DFT results

Q: What does LDA give for MgGa2As2 [Cmmm] (on the lattice of CdGa2As2)?
A: The theoretical band gap is 0.00 eV.

Q: What does PBEsol give for trigonal CuAgInSn [P3m1, no. 156] (biaxially strained by +2% in the (10-10) plane)?
A: The lattice constant c is 5.359 Å, the density is 7.949 g/cm³, the mean distance to the nearest neighbour is 2.613 Å, the shortest distance from Cu to its first shell of neighbours is 2.576 Å and the strain normal to the (10-10) plane is -1.981 %.

Q: What does PET-OMAD-S (machine-learned potential) give for orthorhombic Hf4Si3Ge [Cmmm, no. 65]?
A: The formation energy is -0.53 eV/atom.

Q: What does GFN1-xTB (tight binding) give for trigonal MoWSSe3 [P3m1, no. 156] ([0001] axis strained uniaxially by +3%) (remark: doubtful: it relaxed to a cell whose proportions differ from the given one's by over 8%)?
A: The theoretical smallest direct gap is 0.839 eV.

Task: estimate the PET-MAD-S 1.6 (machine-learned potential) result for orthorhombic NbTa5IrPt [Pmm2, no. 25] (biaxially strained by -1% in the (100) plane).
Answer: volume 16.7 Å³/atom

Task: estimate the RPBE result for Cu6PtGa [P4/mmm] (-2% biaxial strain in the (110) plane).
Answer: density of states within about 0.2 eV of the Fermi level 0.346 states/eV per atom

Task: estimate the PBEsol result for hexagonal Al3V3N8 [P-6, no. 174] ([1-100] axis strained uniaxially by +0.8%).
Answer: energy relative to the unstrained cell 0.283 meV/atom and uniaxial stress, positive in tension 0.932 GPa

Q: What does PBEsol give for hexagonal V3As2Se3 [P-62m, no. 189] (remark: not the ground state)?
A: The density of states within about 0.2 eV of the Fermi level is 0.782 states/eV per atom, the spin polarisation near the Fermi level is 37.98 % and the largest spin moment on one atom is 0.920 μB.

Task: estimate the SevenNet-l3i5 (machine-learned potential) result for NaCl-type rubidium bromide (biaxially strained by -1% in the (001) plane).
Answer: volume 43.0 Å³/atom
In the lab, unstrained RbBr (Fm-3m) shows a volume of 40.65 Å³/atom (diffraction).

Task: estimate the PBE result for tetragonal SrNi2As2 [I4/mmm, no. 139] (+3% (001) biaxial strain, out-of-plane dimension fixed).
Answer: mean distance to the nearest neighbour 2.606 Å, shortest distance from Sr to its first shell of neighbours 3.404 Å and longest distance from Sr to its first shell of neighbours 4.279 Å

Task: estimate the vdW-DF-C09 result for orthorhombic CaHfPt2 [Amm2, no. 38].
Answer: formation energy -0.91 eV/atom

Q: What does PBE+U give for tetragonal Mn2SeO6 [P42/mnm, no. 136]?
A: The formation energy is -1.52 eV/atom.